roquesite (copper indium sulfide); DFT (PBE); atomic volume 22 Å^3/atom; vs measured: volume = 21.04 Å³/atom (diffraction)
tungsten dinitride (WN2) [P-6m2]; DFT (PBE); atomic volume 10 Å^3/atom; vs measured: WN2 (R-3m): volume = 13.18 Å³/atom (diffraction)
Ti2Mo2CN [I-4m2]; PET-OMAD-S (machine-learned potential); atomic volume 12 Å^3/atom
Mg3SeTe2 [P63mc]; MACE-MPA-0 (machine-learned potential); atomic volume 32 Å^3/atom
Cd2TeSe [P-4m2]; MACE-MPA-0 (machine-learned potential); atomic volume 33 Å^3/atom
lithium chloride (LiCl) [I4/mmm]; DFT (PBEsol); atomic volume 17 Å^3/atom; vs measured: LiCl (Fm-3m): volume = 17.00 Å³/atom (diffraction)
CuPt-ordered GaAlAs2; PET-OMat-S (machine-learned potential); atomic volume 24 Å^3/atom
Hf2CN [P4/mmm]; optB88-vdW; atomic volume 12 Å^3/atom